1. LaNbO in P4/nmm: DFT (r2SCAN) heat of formation -1.97 eV/atom
2. G-phase MnAl12, (3 1 0) surface plane: DFT (r2SCAN) electron work function 4.17 eV
3. black orthorhombic cesium lead iodide: r2SCAN+rVV10 heat of formation -1.17 eV/atom [experiment: formation enthalpy = -538.9 kJ/mol, or -1.117 eV/atom (solution calorimetry in DMSO)]
4. Nb4Mn4Fe9Os3Ge4 in R3, (12-32) surface: r2SCAN+rVV10 surface energy σ 2.61 J m⁻²
5. Ge3WN6 in Cm: DFT (r2SCAN) heat of formation -0.02 eV/atom
6. CuCrO3 in Im-3: r2SCAN+U density 5.83 g cm⁻³, energy relative to competing phases 126 meV atom⁻¹, density of states at the Fermi level 0.32 per eV per atom
7. PdIn2Se4 in C2/c: r2SCAN+rVV10 heat of formation -0.54 eV/atom
8. Y2PtSe4 in P2_1/c: r2SCAN+rVV10 net magnetic moment μ 0.00 μB per atom
9. Mg2Zr in I4/mmm: DFT (r2SCAN) density 3.48 g cm⁻³, density of states at the Fermi level 0.354 per eV per atom
10. Cs6Te2S in P-31m: hybrid DFT (HSE06) calculated direct band gap 2.15 eV
11. Mn2TiO6 in P4_2/mnm: DFT (r2SCAN) (remark: not an altermagnet) current spin polarization P (maximized over direction) 0.00 %, maximal altermagnetic spin-splitting energy 0.00 eV, mean altermagnetic band splitting 0.000 eV
12. magnesium tetraborate in Iba2, (0 0 1) surface plane: r2SCAN+rVV10 surface energy σ 1.02 J m⁻²
13. CuFe5N4 in P-4m2: DFT (r2SCAN) density 5.96 g cm⁻³, energy relative to competing phases 56 meV atom⁻¹, E_coh 4.70 eV/atom, density of states at the Fermi level 0.29 per eV per atom
14. Ti2MnFeRuCu in P4/nmm: DFT (r2SCAN) (remark: the magnetic order is undecided) highest magnetic moment on any atom 3.76 Bohr magnetons, saturation magnetization 0.27 T, magnitude of the spin polarization at the Fermi level 14 %, energy of the lowest non-ferromagnetic order relative to the ferromagnetic state -93 meV per magnetic atom
15. Mo4Te3 in Pmm2: r2SCAN+rVV10 density 8.19 g cm⁻³, energy relative to competing phases 133 meV atom⁻¹, E_coh 4.59 eV/atom, density of states at the Fermi level 0.29 per eV per atom
16. FeAgAl2 in P4/mmm: DFT (r2SCAN) heat of formation -0.15 eV/atom